Calculated properties

NbHfCS (P-3m1); LDA (remark: doubtful: it includes the strain energy of another functional's geometry); formation enthalpy: -1.33 eV/atom
CuTlSe (P6₃/mmc); r2SCAN; formation enthalpy: -0.32 eV/atom [expt.: CuTlSe (P4/nmm): formation enthalpy -81.37 kJ/mol (298 K, EMF of cells with a Cu+ solid electrolyte)]
AlB₆Sb₇ (R3); PBEsol; formation enthalpy: 0.38 eV/atom
RhLaSi₂ (Cmcm); MACE-MPA-0 (machine-learned potential); formation enthalpy: -0.96 eV/atom
Ni₈Co₂Rh (C2/m); PET-OMat-S (machine-learned potential); formation enthalpy: 0.00 eV/atom
BaCo2Si (P63/mmc); MACE-MPA-0 (machine-learned potential); formation enthalpy: -0.22 eV/atom
BaZnGa2Ge (I-4m2); PET-MAD-S 1.6 (machine-learned potential); formation enthalpy: -0.43 eV/atom
AlNi₂ (I4/mcm); r2SCAN; formation enthalpy: -0.20 eV/atom
AlB₅N₃P₃ (Cm); r2SCAN; formation enthalpy: -0.36 eV/atom
Sn₂In₅ (C2/m); LDA (remark: doubtful: it includes the strain energy of another functional's geometry); formation enthalpy: 0.02 eV/atom
VMnIrRh (Pmmm); N12 (remark: doubtful: it includes the strain energy of another functional's geometry); formation enthalpy: -0.34 eV/atom
Ge₂TeSe₆ (C2/m); r2SCAN+rVV10; formation enthalpy: -0.10 eV/atom
TaZrHfTe₆ (P3m1); r2SCAN+D3(BJ); formation enthalpy: -0.79 eV/atom
Li₄NI (P4/nmm); HSE06+D3(BJ); formation enthalpy: -0.54 eV/atom
FeMnSi₂ (P4/mmm); OFR2; formation enthalpy: -0.38 eV/atom
AlIr₂Pt₃ (Cmmm); HSE06; formation enthalpy: -0.33 eV/atom
Sc₂Ge₂Te₇ (C2/m); PET-OMAD-S (machine-learned potential); formation enthalpy: -0.33 eV/atom
Pd₂AsTe (P-6m2); MACE-MPA-0 (machine-learned potential); formation enthalpy: -0.31 eV/atom
AlCo₃U₂ (P6₃/mmc); optB86b-vdW (remark: doubtful: it includes the strain energy of another functional's geometry); formation enthalpy: -0.35 eV/atom
GaMn₂Ta (P4/mmm); PBEsol; formation enthalpy: -0.21 eV/atom
Hf2ZrFe4Ge4 (Immm); PBEsol; formation enthalpy: -0.56 eV/atom
LaPd2Sb (Fm-3m); RPA@r2SCAN; formation enthalpy: -0.86 eV/atom
ZnRu₃Hf₄ (P4/mmm); mBEEF (remark: doubtful: it includes the strain energy of another functional's geometry); formation enthalpy: -0.73 eV/atom
VMo₂Se₄Te₂ (P3m1); optPBE-vdW (remark: doubtful: it includes the strain energy of another functional's geometry); formation enthalpy: -0.49 eV/atom